Simulation summary

SG4 predicts that rhombohedral BiAlO3 [#161] has a mean atomic volume of 11 Å^3/atom.

r²SCAN+D3(BJ) gives CoAsO4 [#12] (at a pressure of 2 GPa) a cell length a of 9.930 angstrom, a lattice parameter b of 2.817 angstrom, a lattice constant c of 4.828 angstrom, a calculated density of 5.538 g cm⁻³, an avg. NN distance rNN of 1.846 angstrom and a distance from cobalt to the closest atom in its first coordination shell of 1.890 angstrom.

rev-vdW-DF2 gives silicon phosphide (SiP) [#164] (under biaxial strain of -0.5% in the (0001) plane) (remark: without LO-TO splitting) a maximum zone-center phonon frequency (no LO-TO splitting) of 547 cm-1. In the lab, unstrained SiP (Cmc21) shows a highest zone-centre phonon of 554 cm⁻¹ (polarised Raman).

r2SCAN gives stannite Cu2ZnSiTe4 (+1.5% [110] uniaxial strain, lateral dimensions fixed) a frequency of the lowest Γ-point optical mode (negative values denote imaginary frequencies) of 57.73 cm-1.

PBEsol gives wurtzite MgTe [P63mc] an isotropic shear modulus μ (Hill approximation) of 11.14 GPa, an E_VRH of 30.32 GPa, an energy difference ΔE with respect to the zincblende phase of -1.57 meV atom⁻¹, a Poisson's ratio (Voigt–Reuss–Hill average) of 0.361 and a polycrystalline longitudinal elastic wave velocity vl of 3.685 km/s.

r2SCAN gives monoclinic WO3 [P21/c] (at 5 GPa) a frequency of the lowest Γ-point optical mode (negative values denote imaginary frequencies) of 49.16 cm-1.

PBEsol predicts that WTi5N3 [#156] has a density of electronic states g(E) within roughly 0.2 eV on either side of the Fermi level of 0.660 states/eV per atom.

PBEsol gives Sr6S5Se [#12] (under biaxial strain of +2.25% in the (001) plane) a mean atomic volume of 28 Å^3/atom.

PBEsol gives WRuNi2 [#123] a K0 of 293 GPa.

PBEsol gives LiRh2Ga [#225] (in the LiRh2Al lattice) a frequency of the lowest Γ-point optical mode (negative values denote imaginary frequencies) of 161.3 cm-1.

PET-OMat-S (machine-learned potential) gives Ga5P4Sb [R3m] (remark: without LO-TO splitting) a maximum zone-center phonon frequency (no LO-TO splitting) of 360 cm-1.

HSE06 predicts that Pb3Sn2CdTe6 [C2/m] has a theoretical minimum direct energy gap of 0.933 eV.